First-principles data

HSEsol gives ScSb in P63/mmc (at 0.5 GPa) an average volume per atom of 25.0 Å3/atom. Experiment gives ScSb (Fm-3m) at ambient pressure a volume of 25.05 Å³/atom (diffraction).